DFT results

Formula & Space group & System & Functional & Remark & Result & experiment \\
\hline
TlVF4 & P4/mbm & - & r²SCAN+U & the magnetic order is undecided & magnetization M 0.33 μ_B/atom & - \\
NaNiMoF6 & R3 & - & r²SCAN+U & - & highest magnetic moment on any atom 1.76 Bohr magnetons; J$_{s}$ 0.00 T; FM stabilisation energy against the most favourable competing order -4.5 meV per magnetic atom & - \\
Y$_{2}$Mn$_{2}$O$_{5}$ & P-4m2 & - & a learned potential, which relaxed it where DFT didn't & - & MLIP-relaxed volume 13.92 A^3/atom; formation energy after relaxation with a machine-learned potential only -2.925 eV atom⁻¹; energy relative to competing phases after MLIP-only relaxation 199 meV atom⁻¹ & - \\
Li$_{2}$NiAl$_{2}$O$_{5}$ & Cm & - & r2SCAN & - & ρ 4.24 g/cm³; ΔE vs. competing phases 59 meV atom⁻¹; cohesive energy (E$_{coh}$) 5.47 eV atom⁻¹ & - \\
Fe2P-type Mn$_{2}$P & - & - & r2SCAN & - & formation energy per atom -0.54 eV atom⁻¹ & - \\
BC$_{8}$N & Pc & - & r²SCAN+rVV10 & - & magnetization M 0.00 μ_B/atom & - \\
rock salt LuS & Fm-3m & - & PBE & - & formation energy per atom -1.82 eV atom⁻¹ & formation enthalpy = -416.6 kJ/mol (powder, 298 K, Knudsen effusion mass spectrometry with Gibbs-Duhem integration) \\
CaMn$_{2}$Al$_{2}$ & I4/mmm & - & r2SCAN & - & magnetization M 0.00 μ_B/atom & - \\
NaAsSeS & Cc & - & HSE06 & - & calculated direct band gap 2.10 eV & - \\
Mn2SnO4 & Cmmm & - & r²SCAN+U & - & calculated direct band gap 2.15 eV & - \\
KMnTe$_{2}$ & I-4m2 & - & r²SCANh & - & magnetization M 1.00 μ_B/atom & - \\
Cs$_{2}$CdMn$_{2}$S$_{4}$ & P4$_{2}$/nnm & - & r²SCAN+rVV10 & - & maximum altermagnetic spin splitting 0.27 eV; average altermagnetic spin splitting 0.047 eV; energy by which the lowest altermagnetic ordering is favored over its best non-AM competitor 0.2 meV per magnetic atom & - \\
BaTaIr$_{5}$B$_{2}$ & P4/mmm & - & PBE & - & cell volume per atom 16.7 A^3/atom & - \\
La2I3 & P-3m1 & - & r²SCAN+rVV10 & - & formation energy per atom -1.41 eV atom⁻¹ & - \\
PbSn$_{3}$ & P-6m2 & - & PBEsol & - & magnetization M 0.00 μ_B/atom & - \\
YSc$_{2}$UO$_{6}$ & Pmc2$_{1}$ & - & r²SCAN+U & - & cell volume per atom 12.7 A^3/atom & - \\
Li$_{5}$Fe$_{3}$F$_{12}$ & P1 & - & r²SCAN+U & - & formation energy per atom -2.87 eV atom⁻¹ & - \\
anticotunnite Na$_{2}$S & - & - & r²SCAN+rVV10 & - & calculated direct band gap 2.89 eV & - \\
CdPO3 & R-3 & - & r²SCAN+rVV10 & - & magnetization M 0.00 μ_B/atom & - \\
FeAu(CO$_{3}$)$_{2}$ & P-1 & - & r²SCANh & - & highest magnetic moment on any atom 4.02 Bohr magnetons; J$_{s}$ 0.00 T; FM stabilisation energy against the most favourable competing order -19 meV per magnetic atom & - \\
B5P3S3 & Pmm2 & - & r2SCAN & - & magnetization M 0.00 μ_B/atom & - \\
La$_{2}$PdPtGe$_{6}$ & P4mm & - & r2SCAN & - & cell volume per atom 20.3 A^3/atom & - \\
HgTeI6 & P1 & - & PBE & - & ρ 4.58 g/cm³; ΔE vs. competing phases 26 meV atom⁻¹; cohesive energy (E$_{coh}$) 1.48 eV atom⁻¹ & - \\
NiTiAs$_{2}$O$_{6}$ & R3 & - & r²SCAN+rVV10 & - & highest magnetic moment on any atom 1.62 Bohr magnetons; J$_{s}$ 0.00 T; FM stabilisation energy against the most favourable competing order -3 meV per magnetic atom & - \\
Cs$_{9}$Cr$_{7}$O$_{24}$ & R3 & - & r²SCAN+U & - & formation energy per atom -2.04 eV atom⁻¹ & - \\
Sr$_{4}$ZrRu$_{3}$O$_{12}$ & P2$_{1}$/c & - & r2SCAN & - & cell volume per atom 12.6 A^3/atom & - \\
La3Ti4O12 & Pm & - & PBE & - & cell volume per atom 12.6 A^3/atom & - \\
Ca2EuTaO6 & R-3 & - & r2SCAN & - & highest magnetic moment on any atom 5.94 Bohr magnetons; J$_{s}$ 0.51 T; FM stabilisation energy against the most favourable competing order 1 meV per magnetic atom & - \\
CsAuHg & Imm2 & - & r2SCAN & - & ρ 9.05 g/cm³; cohesive energy (E$_{coh}$) 1.78 eV atom⁻¹ & - \\
Ruddlesden-Popper Ba2ZrO4 & I4/mmm & start: r²SCAN & GW (G₀W₀@r²SCAN) & - & calculated E$_{g}$ 5.20 eV & - \\
Al2CO & Pna21 & - & PBE & - & B$_{0}$ 150 GPa & - \\
LuCuBeP$_{2}$ & P-3m1 & no spin & r2SCAN & - & shear modulus G 63 GPa; Young's modulus of elasticity 158 GPa & - \\